DFT results

[SCAN+rVV10] ordered Zr₀.₅Hf₀.₅N (space group No. 166): volume = 11.7 Å³ per atom
[r2SCAN+rVV10] GaSn₂SbS₅ (space group No. 160) (remark: doubtful: it relaxed to a cell whose proportions differ from the given one's by over 8%): volume = 24.6 Å³ per atom
[r2SCAN] rocksalt chromium monocarbide: volume = 8.9 Å³ per atom
[r2SCAN+rVV10] Cu₂BaO₂ (space group No. 141): volume = 16.2 Å³ per atom [expt.: volume = 16.48 Å³/atom (diffraction)]
[PET-OMAD-S (machine-learned potential)] Pt5Au (space group P4/mmm), at 15 GPa: volume = 14.5 Å³ per atom
[HSE06] ordered In₀.₈Ga₀.₂P (space group No. 82), -3% uniaxial strain along [100]: volume = 24.3 Å³ per atom
[HSE06] AlTlZnSeTe₃ (space group No. 1): volume = 31.3 Å³ per atom
[r2SCAN] CaCd2Zn2Te5 (space group R3m), -1.5% uniaxial strain along [0001]: volume = 33.8 Å³ per atom
[PET-OMAD-S (machine-learned potential)] Mg4IrAuSn2 (space group P-6m2): volume = 19.7 Å³ per atom
[rMS-RPBEl] SnIn (space group No. 123), at 3 GPa: volume = 25.3 Å³ per atom
[PBEsol] SnCu₂MgSe₃Te (space group No. 8): volume = 24.9 Å³ per atom
[r2SCAN] Y₂Cs₂S₃Te (space group No. 156), -4.5% biaxial strain in the (0001) plane: volume = 29.4 Å³ per atom
[PBEsol] PbTl₂HgCl₄ (space group No. 12), -2% biaxial strain in the (100) plane: volume = 29.3 Å³ per atom
[MACE-MPA-0 (machine-learned potential)] SnPd₅Ge (space group No. 123): volume = 16.6 Å³ per atom
[GAM] TiCo₅ (space group No. 38) (remark: doubtful): volume = 11.8 Å³ per atom
[PBEsol+D3(BJ)] SrMgAgSn2 (space group I-4m2), +3% uniaxial strain along [001]: volume = 24.8 Å³ per atom
[HSE06] NiMn₃Lu₂Ge₄ (space group No. 21) (remark: doubtful): volume = 17.8 Å³ per atom
[MS2] ordered In₀.₅Al₀.₅Se (space group No. 140): volume = 25.3 Å³ per atom
[AM05] Zn₂HgCdMg₂Te₆ (space group No. 3): volume = 28.6 Å³ per atom
[vdW-DF3-opt2] Li₂TeSeO₆F₂ (space group No. 8): volume = 14.1 Å³ per atom
[SCAN+rVV10] CaIrO3-type magnesium metasilicate, -1% uniaxial strain along [010]: volume = 8.0 Å³ per atom [expt.: unstrained MgSiO3 (Pbca): volume = 10.39 Å³/atom (diffraction)]
[r2SCAN] AlLaPAs (space group No. 8): volume = 26.2 Å³ per atom
[PBEsol] Sr2OIBr (space group Ima2): volume = 28.8 Å³ per atom
[MACE-MPA-0 (machine-learned potential)] Rh₅Ta₃ (space group No. 65), +0.8% biaxial strain in the (001) plane: volume = 15.6 Å³ per atom
[HSE06] titanium dioxide-II: volume = 10.1 Å³ per atom [expt.: TiO2 (P42/mnm): volume = 10.41 Å³/atom (diffraction)]
[HSE06] SrPtGe3 (space group I4mm), at 5 GPa: volume = 19.5 Å³ per atom
[PBEsol] LiOH (lithium hydroxide) (space group No. 40): volume = 7.6 Å³ per atom [expt.: LiOH (P4/nmm): volume = 9.08 Å³/atom (diffraction)]
[PET-MAD-S 1.6 (machine-learned potential)] AlTaO₄ (aluminum tantalate) (space group No. 13): volume = 10.1 Å³ per atom [expt.: AlTaO4 (C2/m): volume = 11.73 Å³/atom (diffraction)]
[optB88-vdW] MnKSe₂ (space group No. 119): volume = 26.2 Å³ per atom
[HSE06] LuZnRbBr₆ (space group No. 149): volume = 36.6 Å³ per atom
[r2SCAN] AgLa₂ (space group No. 139): volume = 30.6 Å³ per atom
[PET-OMAD-S (machine-learned potential)] LuOF (lutetium oxyfluoride) (space group No. 62) (remark: doubtful: it relaxed to a cell whose proportions differ from the given one's by over 8%): volume = 12.9 Å³ per atom